DFT results

Compound & Space group & Case & Theory & Remark & Result & measured \\
\hline
rhombohedral Bi$_{2}$O$_{3}$ & R-3c & - & r²SCAN & - & theoretical density 9.576 g cm⁻³; avg. NN distance r$_{NN}$ 2.244 Å; lattice constant a 6.368 Å; c-axis lattice parameter 13.80 Å; mean bond length between the O site and its 4 nearest neighbours 2.390 Å & Bi2O3 (α (bismite), P21/c): density 9.371 g/cm³ (298 K, X-ray density) \\
monoclinic BiBrSe & P2$_{1}$/m & - & GLLB-SC & - & theoretical VBM–CBM gap 2.44 eV & BiBrSe (Pnma): optical gap 1.5 eV (light polarised E parallel to c) \\
triclinic CuNb$_{2}$OS$_{5}$ & P1 & +3% uniaxial strain along [010] & r2SCAN-L & - & density of electronic states g(E) within roughly 0.2 eV on either side of the Fermi level 0.309 states/eV per atom & - \\
triclinic ClLuMoO$_{4}$ & P-1 & +2% biaxial strain in the (001) plane, other dimensions held & r²SCAN & - & avg. NN distance r$_{NN}$ 1.968 Å; shortest center-to-vertex distance in the Cl coordination polyhedron 2.697 Å; longest center-to-vertex distance in the Cl coordination polyhedron 2.709 Å & - \\
NbB4 & P63/mmc & - & HISS+SOC & - & lowest zone-center optical phonon frequency (negative if imaginary) 146.3 1/cm & - \\
cubic Cd$_{3}$GeN & Pm-3m & - & PET-MAD-S 1.6 (machine-learned potential) & - & volume 18.5 Å^3/atom & - \\
gamma-InSe & R3m & +1.5% shear strain between [1-100] and [0001] & PBEsol+D3 & without LO-TO splitting & highest Γ-point phonon frequency 234 1/cm & unstrained InSe (gamma (layered), R3m): highest zone-centre phonon 227 cm⁻¹ (Raman) \\
tetragonal As$_{3}$In$_{5}$P$_{2}$ & I-4m2 & - & r2SCAN+D4 & - & electron effective mass 0.03 m0 & - \\